Simulation summary

InO [I4/mmm]
functional: rSCAN
atomic volume: 18.2 Å³ per atom

HfCl2Br2 [P2/c]
functional: HSE06+D3(BJ)
atomic volume: 28.9 Å³ per atom

Ni2PtPdSiGe [P2_1/m, No. 11]
functional: DFT-PBEsol
atomic volume: 12.9 Å³ per atom

Co4FeMn5 [P4/mmm, No. 123]
functional: MEAM (force field)
atomic volume: 11.5 Å³ per atom

Hg2PdZr [P4/mmm, No. 123]
functional: DFT (r2SCAN)
atomic volume: 19.9 Å³ per atom

MnCo8 [I4/mmm]
functional: MEAM (force field)
atomic volume: 11.1 Å³ per atom

Ba2Sr6Ca [C2/m]
functional: DFT (r2SCAN)
atomic volume: 57.0 Å³ per atom

CuPt [I4_1/amd, No. 141]
functional: r2SCAN+SOC
atomic volume: 13.6 Å³ per atom

InZnZr2 [P4/mmm, No. 123]
functional: DFT-PBEsol
atomic volume: 19.5 Å³ per atom

La2Ru2GeSi [P4mm]
functional: DFT (r2SCAN)
atomic volume: 21.9 Å³ per atom

Hg3CdS4 [Amm2, No. 38]
functional: TM
atomic volume: 27.0 Å³ per atom

SnPtSc [P-62m, No. 189]
functional: DFT (r2SCAN)
atomic volume: 19.6 Å³ per atom
observed: SnPtSc (P-62c): volume 19.13 Å³/atom (diffraction)

In4MnMgS8 [R3m, No. 160]
functional: PET-OMat-S (machine-learned potential)
atomic volume: 22.9 Å³ per atom

Mn4Cr3 [I4/mmm, No. 139]
functional: DFT (r2SCAN)
atomic volume: 10.9 Å³ per atom

ZrHf2C2N [P3m1, No. 156]
functional: MACE-MPA-0 (machine-learned potential)
atomic volume: 12.4 Å³ per atom

W
functional: DFT-PBEsol
atomic volume: 15.7 Å³ per atom
observed: volume 15.85 Å³/atom (diffraction)